Crystal  Space group  System  Theory  Volume per atom [Å^3/atom]  experiment
Hf3ZrO8  Pmm2  -  PET-OMAD-S+D3(BJ) (machine-learned potential)  10.7  -
PbZn2N2  P-3m1  -  DFT (PBEsol)  13.9  -
Pb$_5$Si$_3$C$_4$  Pm, No. 6  -  PET-OMat-S (machine-learned potential)  23.1  -
CdZnS$_2$  P3m1, No. 156  -  DFT (PBEsol)  21.9  -
In$_2$GaAlP$_4$  R3m, No. 160  under an applied pressure of 1 GPa  DFT-LDA  22.0  -
GaScAl$_2$O$_6$  R3, No. 146  +2% equibiaxial strain in (0001)  PET-MAD-S 1.6 (machine-learned potential)  9.7  -
MgS  F-43m  -  r2SCAN meta-GGA  22.7  MgS (Fm-3m): volume = 17.61 Å³/atom (diffraction)
SnSi$_4$C$_5$  Imm2, No. 44  -  PET-MAD-S 1.6 (machine-learned potential)  11.4  -
TiHfCSi  R3m  at 6 GPa  DFT (PBE)  13.9  -
HfTiBr$_5$Cl$_3$  P1, No. 1  +1.5% equibiaxial strain in (001)  PET-OMAD-S+D3(BJ) (machine-learned potential)  27.4  -
WMoSi$_4$  Cmmm, No. 65  -  PET-OMat-S (machine-learned potential)  13.6  -
Cu$_2$InAlO$_4$  P-3m1, No. 164  -  AM05  11.8  -